Calculated properties

Calculations on O on the N site (site 1 of 2) in phenacite-type Ge3N4 (doped with 6.25% oxygen) with LAK yield a calculated widest gap near the Fermi level of 2.236 eV and a calculated gap between filled and empty levels of 0.000 eV.

When undoped Al2Se3 (α) is measured, the band gap is 3.1 eV. Calculations on P on the Se site (site 2 of 4) in rhombohedral Al2Se3 (aluminum selenide) (R3, #146) (sublattice concentration 1/24) with DFT (r2SCAN) yield a calculated widest gap near the Fermi level of 1.778 eV and a calculated gap between filled and empty levels of 0.000 eV.

With LAK, we obtain for a neutral Ga-on-In antisite defect in rhombohedral InGaAl2O6 (indium gallium aluminum oxide) (R3, #146) (supercell size: 40 atoms) a calculated widest gap near the Fermi level of 4.200 eV and a calculated gap between filled and empty levels of 4.200 eV.

Calculations on Na substituting for Li in LiCaIrH6 (F-43m) (1 in 4) with HSE06@PBE yield a calculated widest gap near the Fermi level of 4.675 eV and a calculated gap between filled and empty levels of 4.675 eV.

Calculations on Pd on the Sn site (site 2 of 3) in orthorhombic HfSn3O8 (hafnium tin oxide) (Pmmm, #47) (sublattice concentration 1/6) with HSE06@PBE yield a calculated widest gap near the Fermi level of 2.659 eV and a calculated gap between filled and empty levels of 2.659 eV.

Calculations on triclinic Al2N4NbO2Ta (P1, #1) with HSE06+D3(BJ) yield a calculated widest gap near the Fermi level of 4.032 eV and a calculated gap between filled and empty levels of 4.032 eV.

With revPBE+D3(BJ), we obtain for C substituting for N (site 2 of 8) in Ge5SiN8 (Pm) (1 in 16) a calculated widest gap near the Fermi level of 0.997 eV and a calculated gap between filled and empty levels of 0.557 eV.

In experiments on YInO3 (P63cm), the band gap is 3.8 eV (powder, diffuse reflectance edge). With HSE06@PBE, we obtain for rhombohedral YInO3 (yttrium indium oxide) (R32, #155) a calculated widest gap near the Fermi level of 4.148 eV and a calculated gap between filled and empty levels of 4.148 eV.

Calculations on a neutral O vacancy (next to 2 Ge and 1 Si) in GeSiO4 (Cmmm) (24-atom cell) with PBE0@PBE yield a calculated widest gap near the Fermi level of 4.102 eV and a calculated gap between filled and empty levels of 4.102 eV.

As measured, Ta2O5 (phase not stated) has a band gap of 3.9 eV. Calculations on Ta2O5 (Cmmm) with HSE06@PBE yield a calculated widest gap near the Fermi level of 3.940 eV and a calculated gap between filled and empty levels of 3.940 eV.

Calculations on As on the Ge site (site 2 of 2) in trigonal GeSi5 (P3m1, #156) (sublattice concentration 1/6) with GFN1-xTB (tight binding) yield a calculated widest gap near the Fermi level of 0.379 eV and a calculated gap between filled and empty levels of 0.000 eV.

With DFT (PBEsol), we obtain for rhombohedral GaVC2 (gallium vanadium carbide) (R3m, #160) a calculated widest gap near the Fermi level of 0.544 eV and a calculated gap between filled and empty levels of 0.544 eV.

With PBEsol+D3(BJ), we obtain for hexagonal InAlO3 (indium aluminum oxide) (P6_3/mmc, #194) a calculated widest gap near the Fermi level of 2.239 eV and a calculated gap between filled and empty levels of 2.239 eV.

Calculations on Ge substituting for Al in GaAlPAs (R3m) (1 in 7) with DFT (r2SCAN) yield a calculated widest gap near the Fermi level of 1.634 eV and a calculated gap between filled and empty levels of 0.000 eV.

Calculations on a neutral Mg-on-Cd antisite defect in tetragonal Mg2CdZnO4 (magnesium cadmium zinc oxide) (P4/mmm, #123) (supercell size: 32 atoms) with mBJ yield a calculated widest gap near the Fermi level of 2.402 eV and a calculated gap between filled and empty levels of 2.402 eV.

With DFT (r2SCAN), we obtain for Fe substituting for Mn in Li2MgMn3O8 (R-3m) (1 in 6) a calculated widest gap near the Fermi level of 0.737 eV and a calculated gap between filled and empty levels of 0.737 eV.

Calculations on a neutral Mn-on-Bi antisite defect (6-fold site) in triclinic MnBi2Se4 (manganese bismuth selenide) (P-1, #2) (supercell size: 28 atoms) with DFT (PBE) (remark: not the ground state) yield a calculated widest gap near the Fermi level of 0.353 eV and a calculated gap between filled and empty levels of 0.000 eV.

As measured, undoped BrSSb (SbSI type, Pnma) has a band gap of 2.22 eV. Calculations on Pb on the Sb site in orthorhombic BrSSb (Pnma, #62) (doped with 12.5% lead) with PBE+D3 yield a calculated widest gap near the Fermi level of 1.592 eV and a calculated gap between filled and empty levels of 0.000 eV.

When undoped Cu2O (cuprite, Pn-3m) is measured, the band gap is 2.17 eV. Calculations on the neutral O vacancy in cubic Cu2O (copper oxide) (Pn-3m, #224) (supercell size: 24 atoms) with DFT (r2SCAN) yield a calculated widest gap near the Fermi level of 1.165 eV and a calculated gap between filled and empty levels of 1.165 eV.

In experiments on undoped Cl2NbS2 (C2/m), the band gap is 1.89 eV (single crystal, 298 K, indirect, optical absorption). With vdW-DF-cx, we obtain for a neutral S-on-Cl antisite defect in monoclinic Cl2NbS2 (C2/m, #12) (supercell size: 30 atoms) a calculated widest gap near the Fermi level of 0.829 eV and a calculated gap between filled and empty levels of 0.126 eV.

With PBE+D3(BJ), we obtain for trigonal ordered AlSe0.75S0.25 (P3m1, #156) a calculated widest gap near the Fermi level of 1.151 eV and a calculated gap between filled and empty levels of 1.151 eV.

Calculations on S on the O site (4-fold site) in orthorhombic HfZr2TiO8 (hafnium zirconium titanium oxide) (Fmm2, #42) (sublattice concentration 1/16) with DFT (PBE) yield a calculated widest gap near the Fermi level of 2.471 eV and a calculated gap between filled and empty levels of 2.471 eV.

Experimentally, undoped Si3N4 (P31c) has an optical gap of 5.6 eV (powder, diffuse reflectance edge). Calculations on a neutral N vacancy (site 4 of 4) in alpha-Si3N4 (P31c) (28-atom cell) with DFT (PBE) yield a calculated widest gap near the Fermi level of 2.879 eV and a calculated gap between filled and empty levels of 0.000 eV.

With DFT (PBEsol), we obtain for a neutral N vacancy (next to 1 Al and 3 B) in AlBN2 (P3m1) (under -1% of biaxial strain in the (0001) plane, 36-atom cell) (remark: doubtful: the moment doesn't fit the electron count, so bands are partly filled on this k-mesh) a calculated widest gap near the Fermi level of 1.861 eV and a calculated gap between filled and empty levels of 0.000 eV.